Task: estimate the HSE result for Zn(Ag) in tetragonal AgAlSe₂ (space group No. 115) (1-in-8 replacement).
Answer: computed largest Eg near the Fermi energy 1.585 eV and computed E_gap (HOMO-LUMO) 0.000 eV
Experiment gives undoped AgAlSe2 (I-42d) a band gap of 2.5 eV.

Q: What does HISS give for a 2D sheet of orthorhombic MgO₂Sn (space group No. 25) (layer count 2) (remark: doubtful)?
A: The conduction band minimum below the vacuum level is 1.75 eV.

Task: estimate the GGA-PBEsol result for orthorhombic AgAl₈Ni₆Pt (space group No. 65).
Answer: electronic density of states near the Fermi level (within about 0.4 eV) 0.391 states/eV per atom

Task: estimate the SevenNet-0 (machine-learned potential) result for a (010) slab of orthorhombic AgGaS₂ (space group No. 31) (15.8-Å-thick slab).
Answer: specific surface energy 0.19 J/m^2

Q: What does vdW-DF-cx give for v(V)⁰ in trigonal Al₂C₂Hf₃V (space group No. 156) (32-atom supercell)?
A: The electronic density of states near the Fermi level (within about 0.4 eV) is 0.424 states/eV per atom.

Q: What does GGA-PBEsol give for In(Ag) in trigonal AgAl₃Cu (space group No. 164) (1-in-8 replacement)?
A: The energy of substitution is 1.62 eV.

Q: What does LDA give for triclinic ordered CuInTe₀.₇₅Se₀.₂₅S (space group No. 1) (remark: doubtful: it includes the strain energy of another functional's geometry)?
A: The ΔH_mix relative to CuInSeS (P1) and CuInTeS (P1) is 4.362 meV/atom.

Q: What does LDA give for a (101̄0) slab of hexagonal NTi₃Zn (space group No. 194) (14.7-Å-thick slab)?
A: The E_vac − EF is 4.35 eV.

Q: What does GGA-PBEsol give for Al(Cu)⁰ (site 3 of 3) in tetragonal AlCa₂Cu₄Zn₃ (space group No. 115) (30-site supercell, all Δμ = 0 relative to the elemental phases)?
A: The energy of formation is 0.15 eV.

Task: estimate the MACE-MPA-0+D3(BJ) (machine-learned potential) result for V(Ga)⁰ in rhombohedral ordered In₀.₇₅Ga₀.₂₅Se (space group No. 160) (32-site supercell, all Δμ = 0 relative to the elemental phases).
Answer: energy of formation 1.87 eV

Q: What does r²SCAN give for a (001) slab of tetragonal Cs₂F₄Hg (space group No. 139) (21.4-Å-thick slab)?
A: The conduction band minimum below the vacuum level is 2.69 eV.

Q: What does HSE give for a (101) slab of tetragonal Hf₄MgZr₅ (space group No. 123) (9.3-Å-thick slab)?
A: The electronic density of states near the Fermi level (within about 0.2 eV) is 0.912 states/eV per atom.